Within PBEsol+U, Ca2MnO4 (Cmce) (remark: not the ground state) is found to have a maximum local spin moment of 2.821 μB. Experiment gives Ca2MnO4 (I41/acd) an ordered moment of 2.6 μB (for Mn, 1.5 K, neutron powder diffraction).
Mg at the Al position (next to 2 As and 2 P) in Al2GaP2As (Imm2) (substitution level 1/10) was studied in WC, where its calculated width of the largest electronic gap close to EF equals 1.236 eV and its calculated HOMO-LUMO energy gap ΔEHL equals 0.000 eV.
A neutral W vacancy (next to 4 Ga and 6 Si) in W2GaSi3 (P4mm) (24-atom cell) was studied in DFT (r2SCAN), where its average outward relaxation of the first-neighbor shell around the defect equals -0.048 angstrom and its maximum host-atom displacement equals 0.165 angstrom.
Within hybrid DFT (HSE06), a (110) slab of Zr4NbPd3 (t ≈ 7 Å, outermost Pd atoms replaced with Ni) is found to have a calculated Eg of 0.00 eV.